* tetragonal AsIn4P2Sb in I-42m, no. 121: HSE calculated E_g 0.7 eV
* Hf3SiS8 in C2/m: an optimally tuned hybrid with spin-orbit coupling calculated E_g 2.5 eV
* orthorhombic Mg25Se27Sn in Imm2, no. 44: r2SCAN+rVV10 K_0 65 GPa
* tetragonal CuLa3O3Se2 in P4/nmm, no. 129: r²SCAN rigidity modulus 28 GPa, modulus of elasticity 75 GPa
* hexagonal La3RbTe4 in P63/mmc, no. 194: r2SCAN+rVV10 total magnetic moment per atom 0.0 μB per atom
* orthorhombic B2GaMo2 in Pmmn, no. 59: revTPSS total magnetic moment per atom 0.0 μB per atom
* monoclinic CdMgO4Pt in Cc, no. 9: r²SCAN ρ_calc 7.70 g/cm3, energy relative to competing phases 19 meV per atom, cohesive energy per atom 4.33 eV/atom
* monoclinic Ta17Zn5 in P2/m, no. 10, (001) surface plane: r²SCAN surface formation energy 1.3 J m-2
* rhombohedral Al2Ni3Si3 in R-3m, no. 166, (11-20) surface plane, spin-unpolarized: r²SCAN surface formation energy 1.6 J m-2
* tetragonal Ba2IrO4 in I4/mmm, no. 139: r²SCAN atomic volume 15 Å3/atom
* orthorhombic Ac3Cu4Ge4 in Immm, no. 71, (114) surface plane: r²SCAN E_vac − E_F 3.4 eV
* trigonal Ga2GeNi3Si3 in P3m1, no. 156, (0001) surface plane: RPBE (remark: on the Si side of (0001), next to Ni) RPBE activation energy for H2 dissociation from the gas phase 0.97 eV, RPBE energy of the H2 dissociation transition state relative to the gas-phase molecule and clean surface 0.97 eV
* tetragonal As3Ba2La7S2Se4 in I4/mmm, no. 139: r²SCAN rigidity modulus 37 GPa, modulus of elasticity 92 GPa
* ZrGeO4 in I41/a: HSE total magnetic moment per atom 0.0 μB per atom
* monoclinic GaNi2Sn in P21, no. 4: r2SCAN+rVV10 K_0 144 GPa
* rhombohedral tribarium diarsenate in R-3m, no. 166: HSE HSE06 Fermi surface complexity factor for electrons 1, HSE06 conduction-band effective mass in the light-mass direction 0.38 mₑ, HSE06 electron effective mass along the heaviest direction 0.43 mₑ, smallest HSE06 direct gap between the first and second conduction bands near the band edge 0.79 eV, assured HSE06 conduction-band complexity factor 1, assured electron density-of-states effective mass (HSE06) 0.40 mₑ
* monoclinic As2BaS6Sr2 in Cc, no. 9: HSE calculated E_g^dir 3.06 eV
* rhombohedral Ba2I2Pt in R-3m, no. 166: optB86b-vdW total magnetic moment per atom 0.0 μB per atom
* LaBiGa2O6 in Cmc21, (201) surface: r²SCAN surface formation energy 1.1 J m-2
* ScNb3O6 in P6322: DD-RSH-CAM with spin-orbit coupling calculated E_g 2.0 eV
* monoclinic AlIn2S4Tl in C2/c, no. 15: HSE calculated E_g^dir 2.24 eV, calculated energy gap including spin-orbit interaction 2.07 eV
* Sr2IrTaO6 in P21/c, (10-1) surface: r²SCAN surface formation energy 1.6 J m-2
* W4GeP3 in Pm: SCAN ρ_calc 12.77 g/cm3, density of states at the Fermi level 0.46 per eV per atom
* IrSn2 in Cmce, (311) surface: r²SCAN E_vac − E_F 4.5 eV
* Cs2Cu3O4 in C2/m, (100) surface: r2SCAN+U+rVV10 E_vac − E_F 1.4 eV
* tetragonal CdHf in P4/nmm, no. 129: r²SCAN ΔE_f -0.1 eV/atom
* olivine-type LuNaO4Si, (001) surface plane: r²SCAN surface formation energy 1.0 J m-2
* orthorhombic CdGeIn3N5 in P2221, no. 17: r²SCAN rigidity modulus 62 GPa, modulus of elasticity 163 GPa
* orthorhombic AsSbSe3 in Pnma, no. 62: HSE06+D3 ΔE_f -0.2 eV/atom
* Lu2ReRu3 in P63/mmc, interstitial He: r²SCAN (remark: in a cell of 12 atoms) binding energy of a single interstitial He atom -3.11 eV, lattice volume expansion due to a single helium interstitial 5.6 Å3
* A15 SnZr3 in Pm-3n, no. 223: r²SCAN atomic volume 22 Å3/atom [measured: volume 22.31 Å³/atom (diffraction)]
* monoclinic germanium monoarsenide in C2/c, no. 15, substitutional In on the Ge site (In_Ge): the study of a defect (r2SCAN+rVV10, against HSE06's band edges) defect formation energy at mid-gap under the most favorable growth conditions 0.59 eV